Simulation summary

formula; symmetry; system; method; remark; result; experiment
trigonal Te; P3121; +1.5% shear strain between [1-100] and [0001]; hybrid DFT (HSE06); -; calculated direct band gap 0.298 eV; unstrained Te (P3121): band gap 0.33 eV (0 K)
MnFe4Co3; Cmm2; +1.5% biaxial strain in the (001) plane; DFT-PBE; -; "lattice constant a 2.853 Å; b-axis lattice constant 4.095 Å; unit-cell edge length c 15.91 Å; D_calc 8.130 g/cm^3; avg. NN distance r_NN 2.442 Å; shortest center-to-vertex distance in the Fe coordination polyhedron 2.439 Å"; -
Ni₁₂PtFe₂Mn; R3̄m; -; DFT (r2SCAN); -; volume 11.2 Å³ per atom; -
Hg2SSe; Cm; -; DFT-PBEsol; doubtful; ΔE_f -0.18 eV atom⁻¹; -
Sn₂GeSi; P4̄m2; +0.5% uniaxial deformation along [110]; LAK; -; "ΔE vs. the undeformed cell 0.170 meV/atom; σ (uniaxial, tension positive) 0.372 GPa"; -
Mo₃WN₄; P3̄m1; ε_biax = +1.5% in the (0001) plane; DFT-PBE; -; "DOS near E_F (about ±0.2 eV) 0.394 states/eV per atom; ΔE vs. the undeformed cell 8.908 meV/atom; mean in-plane stress (negative in compression) 9.790 GPa"; -
AlScLa₂O₆; P4/mmm; -; DFT-PBEsol; doubtful: two programs disagree under PBEsol; frequency of the lowest Γ-point optical mode (negative values denote imaginary frequencies) -130.4 1/cm; -
Ti₃CN₂; Cmcm; -; PET-OMat-S (machine-learned potential); -; "Voigt–Reuss–Hill shear modulus 180.6 GPa; Hill-averaged Young's modulus 437.3 GPa; largest normal-mode wavenumber at the simulation cell's Brillouin-zone center 635.6 1/cm; energy relative to the ordered Cmmm structure -1.773 meV/atom; ν (Hill average) 0.210; longitudinal wave velocity of the polycrystalline aggregate 9.746 km s⁻¹"; -
zinc germanium dinitride; P3m1; ε_biax = +0.8% in the (101̄0) plane; PET-OMAD-S+D3(BJ) (machine-learned potential); -; "ΔE vs. the undeformed cell 1.434 meV/atom; mean in-plane stress (negative in compression) 2.474 GPa"; -
SnPb₄Se₅; I4/mmm; ε_biax = +3% in the (001) plane; DFT-PBEsol; -; "ΔE vs. the undeformed cell 20.29 meV/atom; mean in-plane stress (negative in compression) 3.590 GPa"; -
CrAl2N3; Pmmn; -; DFT-PBEsol; not the ground state; net magnetic moment μ 0.40 μ_B/atom; -
HfMg₂GeO₆; R3; -; LAK; doubtful: it includes the strain energy of another functional's geometry; ΔE_f -2.95 eV atom⁻¹; -
bcc gold; -; -; AM05; -; volume 17.2 Å³ per atom; Au (Fm-3m): volume 16.96 Å³/atom (diffraction)
Hg₂CdZnS₂Te₂; P3m1; ε_biax = -1% in the (0001) plane; DFT (LDA); -; volume 27.0 Å³ per atom; -
WTa₄C₅; R3̄m; -; PET-OMat-S (machine-learned potential); -; ΔE_f -0.46 eV atom⁻¹; -
HfY₂SiO₇; Cm; +0.5% uniaxial deformation along [001]; DFT (LDA); -; "longest center-to-vertex distance in the Si coordination polyhedron 1.669 Å; average transverse strain -0.160 %"; -
TiTaSi₂; Cmmm; constrained to the HfTiSi₂ lattice; RPBE; doubtful; DOS near E_F (about ±0.2 eV) 0.579 states/eV per atom; -
NbReS4; P-6m2; -; PBE+D3(BJ); -; "D_calc 6.343 g/cm^3; avg. NN distance r_NN 2.424 Å; lattice constant a 3.260 Å; unit-cell edge length c 11.59 Å; mean distance between the niobium site and the 6 closest atoms 2.455 Å"; -
ZrSiC2; P3m1; -; MACE-MPA-0 (machine-learned potential); without LO-TO splitting; top zone-centre optical mode 703 1/cm; -
wurtzite InP; P63mc; -; SevenNet-l3i5 (machine-learned potential); -; volume 26.5 Å³ per atom; InP (F-43m): volume 25.03 Å³/atom (diffraction)
dimagnesium plumbide; Fm3̄m; uniaxial strain ∥ [001]: +3%, transverse dimensions constant; PW91; -; frequency of the lowest Γ-point optical mode (negative values denote imaginary frequencies) 156.9 1/cm; -
CoNiAl3; R3m; -2% biaxial strain in the (0001) plane; DFT-PBEsol; -; "lattice constant a 2.673 Å; unit-cell edge length c 31.61 Å; D_calc 5.058 g/cm^3; avg. NN distance r_NN 2.491 Å; shortest center-to-vertex distance in the Co coordination polyhedron 2.447 Å; longest center-to-vertex distance in the Co coordination polyhedron 2.673 Å"; -
Ag₂TaW; Imm2; -; EAM (force field); -; volume 17.3 Å³ per atom; -
ScAlO₃; P3m1; -; DFT-PBE; -; electron effective mass 0.46 m_e; -